DFT results

Formula & Symmetry & Case & Method & Result & expt. \\
\hline
Mg4HgS5 & No. 160 & - & DFT-HSE06 & cell volume per atom 23 Å³/atom & - \\
Ag4S5 & No. 156 & spin polarization neglected & r2SCAN+rVV10 & crystallographic density D_x 5.43 g/cm3; atomization energy per atom 2.87 eV/atom; density of states at the Fermi energy 0.993 per eV per atom & - \\
ZnSc8Hf6N15 & No. 12 & - & DFT-PBEsol & cell volume per atom 11 Å³/atom & - \\
FeCu & No. 123 & (001)-oriented surface & DFT-r2SCAN & γ_surf 2.1 J m⁻² & - \\
CdIn2HfN4 & No. 121 & - & DFT-r2SCAN & bulk modulus K 141 GPa & - \\
Rb4LiSn8TeI3Cl16 & P1 & - & HSEsol & net magnetization 0.0 μB per atom & - \\
Zn2P2S & No. 119 & (001)-oriented surface & DFT-r2SCAN & γ_surf 0.7 J m⁻² & - \\
Nb5TcNi2B6 & No. 8 & (203)-oriented surface, spin polarization neglected & DFT-PBEsol & γ_surf 3.5 J m⁻² & - \\
GaGe8As & No. 44 & - & DFT-r2SCAN & modulus of rigidity 53 GPa; Young's modulus E 126 GPa & - \\
Li4C3 & No. 12 & - & r2SCAN+rVV10 & ΔH_f -0.1 eV/atom & - \\
BiAuS2 & No. 12 & temperature: 300 & Boltzmann equation in PET-MAD, on a structure that the potential relaxed and DFT didn't & average lattice thermal conductivity at 300 K from the Boltzmann transport equation with a machine-learned potential 0.71 W/(m·K); maximum directional lattice thermal conductivity κ_lat at T = 300 K (BTE with MLIP force constants) 1.04 W/(m·K); phonon thermal conductivity κ_ph in the direction where it is lowest, from the Boltzmann equation with an ML potential at 300 K 0.27 W/(m·K); κ_L,max/κ_L,min at 300 K (MLIP, BTE) 3.88; average lattice thermal conductivity without isotope scattering at 300 K from the Boltzmann transport equation with a machine-learned interatomic potential 0.71 W/(m·K); mean relative phonon linewidth at 300 K (BTE, machine-learning potential) 5.40 % & - \\
GaAl3N4 & R3m & - & DFT-HSE06 & wavenumber of the strongest Raman band above 50 cm⁻¹ at the HSE06 level 648 cm⁻¹; absolute Raman efficiency of the dominant line above 50 cm⁻¹ at the HSE06 level 16.4 10⁻⁹ per cm and steradian; total Raman dS/dΩ (HSE06, non-LO modes with ω > 50 cm⁻¹) 76.8 10⁻⁹ per cm and steradian; fraction of the total integrated Raman intensity in the strongest peak (HSE06) 21 %; HSE06 maximum zone-center phonon frequency without the non-analytical term correction 849 cm⁻¹ & - \\
NbVB2C & No. 160 & - & DFT-PBEsol & calculated E_gap 0.0 eV & - \\
ScMgAu2 & No. 225 & - & DFT-r2SCAN & ΔH_f -0.8 eV/atom & - \\
HfTiO & Cmmm & (010) surface & DFT-r2SCAN & work function 3.7 eV & - \\
silicon carbide & No. 194 & - & r2SCANh & calculated E_gap 1.2 eV & SiC (4H polytype, P63mc): band gap 3.26 eV \\
BaAgCuSiSe4 & No. 9 & temperature: 300 & Boltzmann equation in the hybrid HSE06 & HSE06 lattice thermal conductivity κ_lat at 300 K, averaged over x, y and z 0.59 W/(m·K); lattice contribution to the thermal conductivity at 300 K, minimized over direction (Boltzmann equation, HSE06 hybrid functional) 0.55 W/(m·K); κ_L anisotropy (max/min) at 300 K from the HSE06 phonon BTE 1.18; mean relative phonon linewidth at 300 K (BTE, HSE06) 6.54 %; proportion of lattice thermal conductivity due to interband phonon tunnelling at 300 K (Boltzmann transport, HSE06) 30.04 % & - \\
CuNOF4 & Cc & - & a learned potential, harmonic, on a structure that the potential relaxed and DFT didn't & lowest Γ-point optical phonon frequency from a machine-learned potential (negative if imaginary) 55 cm⁻¹; MLIP highest zone-center phonon frequency without the non-analytical correction 2358 cm⁻¹; lowest vibrational wavenumber among modes that double the unit cell (machine-learned force field, negative when imaginary) 29 cm⁻¹; largest imaginary phonon frequency from a machine-learning potential (given as negative, 0 if none) 0 cm⁻¹; maximum phonon frequency (machine-learning potential) 2364 cm⁻¹; average phonon frequency from a machine-learning interatomic potential 374 cm⁻¹ & - \\
RbBaTiTaO6 & No. 194 & - & TASK & calculated E_gap 2.9 eV & - \\
MgCdSn2P4 & No. 82 & - & r2SCAN+rVV10 & lattice contribution to the thermal conductivity along a at 300 K (Boltzmann transport, r2SCAN functional) 14.57 W/(m·K); lattice contribution to the thermal conductivity along b at 300 K (Boltzmann transport, r2SCAN meta-GGA) 14.57 W/(m·K); lattice contribution to the c-axis thermal conductivity at 300 K from Boltzmann transport theory at the r2SCAN level 14.57 W/(m·K); MFP below which phonons contribute 50% of κ_lat at 300 K (r²SCAN, BTE) 314.8 nm; r2SCAN-BTE orientationally averaged lattice thermal conductivity at 300 K in the isotopically pure limit 15.33 W/(m·K); four-phonon contribution to the total scattering rate of heat-carrying phonons at 300 K (BTE, r2SCAN) 14.6 % & - \\
LiLuPt3Be13 & P3m1 & - & DFT-r2SCAN & bulk modulus K 146 GPa & - \\
scandium monosulfide & No. 194 & (10-11)-oriented surface & r2SCAN+rVV10 & γ_surf 1.4 J m⁻² & - \\
Li2Zr5N7 & No. 12 & - & DFT-r2SCAN & ρ_ph(300 K) along the best-conducting direction (r2SCAN) 77.79 micro-ohm cm; resistivity ratio of the least conductive to the most conductive direction at the r2SCAN level 2.25; Ziman resistivity ρ_e-ph at T = 77 K (r²SCAN) 12.68 micro-ohm cm; phonon-limited (1/ρ)(dρ/dT) at T = 300 K 0.418 % per K; Drude momentum relaxation time at T = 300 K calculated with r²SCAN 4.7 fs; r2SCAN plasma frequency 3.02 eV & - \\
Ba3Al6Si2O16 & No. 5 & - & DFT-PBEsol & bulk modulus K 72 GPa & - \\